First-principles data

crystal, symmetry, system, method, remark, result, experiment
8H-SiC, "P6₃mc, no. 186", "initial space group P63mc, form 1", DFT-PBEsol, -, cell volume per atom 10.4 Å³/atom, "volume 10.34 Å³/atom (8-layer polytype, diffraction)"
InVO₄, "I4₁/a, no. 88", under uniaxial strain of -0.75% in the [110] direction, DFT-PBEsol, -, computed smallest valence-to-conduction band gap at the same k-point 1.639 eV, -
In₂Ga₂SSe₃, "P3m1, no. 156", -3% biaxial (0001) strain at constant perpendicular cell length, hybrid DFT (HSE06), -, computed smallest valence-to-conduction band gap at the same k-point 1.897 eV, -
Bi₂SbTe₃, "P-3m1, no. 164", -, PET-OMat-S (machine-learned potential), without LO-TO splitting, ω_max(Γ) 113 cm⁻¹, -
L12 TiPt3, Pm-3m, -, DFT (r2SCAN), "doubtful: the average over energy may be far from the value at the Fermi level itself, and can even change the other way", density of states N(E) averaged over approximately EF ± 0.2 eV 0.350 states/eV per atom, -
2H-WSe2, P63/mmc, -, hybrid DFT (HSE06), -, computed smallest valence-to-conduction band gap at the same k-point 1.935 eV, "smallest direct gap 1.69 eV (0 K, reflectance of the A exciton)"
Cd₂Zn₂S₃Se, "P3m1, no. 156", -, MACE-MPA-0 (machine-learned potential), -, cell volume per atom 24.0 Å³/atom, -
ordered Ta₀.₅Nb₀.₅O₂, "Cmmm, no. 65", external pressure of 10 GPa, DFT-PBEsol, -, unit cell dimension a 6.895 Å; lattice parameter b 6.905 Å; lattice constant c 2.840 Å; mass density 8.296 g/cm³; mean nearest-neighbour distance 1.984 Å; smallest first-neighbour distance of niobium 1.995 Å, -
SnSi₅, "P3m1, no. 156", -, PBE+rVV10L, without LO-TO splitting, ω_max(Γ) 479 cm⁻¹, -
ordered In₀.₅Al₀.₅As, "P3m1, no. 156", under uniaxial strain of +3.6% in the [0001] direction, GLLB-SC, -, computed smallest valence-to-conduction band gap at the same k-point 0.730 eV, -
MgHg₃Ti₂Se₈, "C2, no. 5", -, PET-OMAD-S+D3(BJ) (machine-learned potential), -, cell volume per atom 24.9 Å³/atom, -
Pb₄SiC₃, "P3m1, no. 156", external pressure of 4 GPa, r2SCAN+rVV10, -, density of states N(E) averaged over approximately EF ± 0.2 eV 0.274 states/eV per atom, -
Ce₂Zn₁₇, "R-3m, no. 166", -, DFT-PBEsol, -, largest local magnetic moment (spin contribution) 0.644 μB, -
Ti₅Cr₂N₇, "C2/m, no. 12", "C2/m configuration, 33% heteroatomic pairs", DFT-PBE, -, net magnetic moment μ 0.30 μB per atom, -
BaSr₂Ru₃O₉, "P4/mmm, no. 123", +0.8% (100) biaxial strain, DFT-PBEsol, -, lattice constant c 11.88 Å; mass density 6.829 g/cm³; mean nearest-neighbour distance 2.123 Å; smallest first-neighbour distance of ruthenium 1.952 Å; longest Ru bond length in the first coordination shell 2.014 Å; out-of-plane strain normal to (100) -0.683 %, -
ordered Ga₀.₇₅Al₀.₂₅As, "Pmm2, no. 25", under uniaxial strain of +1% in the [100] direction, GLLB-SC, -, computed smallest valence-to-conduction band gap at the same k-point 1.400 eV, "Ga0.75Al0.25As (alloy, F-43m): band gap 1.81 eV (film, 300 K, direct, reflectivity)"
ordered InP₀.₅As₀.₅, "P-4m2, no. 115", under uniaxial strain of +1.5% in the [001] direction, DFT (LDA), -, frequency of the lowest Γ-point optical mode (negative values denote imaginary frequencies) 56.83 cm⁻¹, -
Mg₂Cd₂SeTe₃, "Cm, no. 8", under uniaxial strain of -0.8% in the [001] direction, DFT-PBEsol, -, elastic strain energy 0.260 meV/atom; axial stress under uniaxial loading (tensile positive) -0.283 GPa, -
Ba₂MnB₆O₁₂, "R-3, no. 148", -, DFT (r2SCAN), -, net magnetic moment μ 0.24 μB per atom, -
ordered GeSe₀.₅Te₀.₅, "Cm, no. 8", "under uniaxial strain of +1.5% in the [010] direction, other dimensions fixed", DFT-PBEsol, -, computed smallest valence-to-conduction band gap at the same k-point 0.247 eV, -
Cs₂CdZnO₃, "Pc, no. 7", +3% (100) biaxial strain, DFT-PBEsol, -, longest Cs bond length in the first coordination shell 3.170 Å; out-of-plane strain normal to (100) -2.541 %, -
wurtzite GaN, -, -, GW (G0W0@PBE), -, computed energy gap 2.93 eV, "band gap 3.4 eV (wurtzite, optical)"
RhPtNi₃Al₁₀, "Pm, no. 6", -, DFT (r2SCAN), -, density of states N(E) averaged over approximately EF ± 0.4 eV 0.357 states/eV per atom, -
Mg₃CuO₄, "Pm-3m, no. 221", -, SevenNet-0 (machine-learned potential), -, frequency of the lowest Γ-point optical mode (negative values denote imaginary frequencies) 170.8 cm⁻¹, -